Simulation summary

PET-OMat-S (machine-learned potential) gives Ba2Zn7In (P-4m2) (remark: doubtful: it relaxed to a cell whose proportions differ from the given one's by over 8%) an elastic constant C44 of 21.30 GPa, an isotropic Poisson ratio (VRH) of 0.339, a polycrystalline longitudinal sound velocity of 3.097 km/s, a v_t (polycrystal) of 1.529 km/s and a Debye characteristic temperature from elastic data of 177.9 K.

r²SCAN+rVV10 gives orthorhombic Co₆HfTiNbSi₆ (Fmm2, #42) a computed E_g of 0.0 eV.

hybrid DFT (HSE06) gives MoPt (Pmma) an average DOS within approximately ±0.2 eV of the Fermi level of 0.398 states/eV per atom and an average band velocity magnitude at E_F of 6.406 10⁵ m/s.

DFT (r2SCAN) gives tetragonal BaPtCdGa₂ (I4̄m2, #119) (under uniaxial strain of -0.75% in the [110] direction) a computed E_g of 0.0 eV.

CHGNet 0.3.0 (machine-learned potential) gives VMn2Si (P4/mmm) (-1.5% biaxial strain in the (001) plane) (remark: doubtful: it relaxed to a cell whose proportions differ from the given one's by over 8%) an atomic volume of 11 Å³ per atom.

PBEsol+U gives MnZn2WO6 (P1) (spins up-up-down) a net spin moment of 0.2 μB per atom.

DFT (r2SCAN) gives orthorhombic Pd₃Au₂AgPb₂ (Amm2, #38) (with the lattice vectors of Ni₃Au₂AgPb₂) an average nearest-neighbor distance of 2.768 Å and an avg. 1NN shell distance (Pd site) of 2.826 Å.

optB86b-vdW gives SrRuO3 (I4/mcm) an average DOS within approximately ±0.2 eV of the Fermi level of 0.509 states/eV per atom, a spin polarization P close to the Fermi level of -20.38 % and a max. atomic spin moment m_s of 1.169 μ_B. Experiment gives SrRuO3 (Pnma) an ordered moment of 1.4 μB (for Ru, neutron powder diffraction).

DFT (PBEsol) gives trigonal InAl₅P₂As₄ (P3m1, #156) (at a pressure of 0.5 GPa) an electron effective mass m* of 0.34 m₀.

hybrid DFT (HSE06) predicts that Sc4CSeS2 (P-1) (+1.2% biaxial strain in the (001) plane) has an average DOS within approximately ±0.4 eV of the Fermi level of 0.258 states/eV per atom, an E(ε) − E(0) of 3.370 meV atom⁻¹ and a half-trace of the in-plane stress tensor (compression negative) of 2.595 GPa.

HSE06+D3(BJ) predicts that trigonal In₇GaSe₄S₄ (P3m1, #156) ((0001) in-plane biaxial strain of -3%) has a computed lowest direct bandgap of 1.946 eV.

DFT (PBEsol) predicts that Y2Pt2O5 (P42/m) has a formation energy from the elements of -2.2 eV per atom.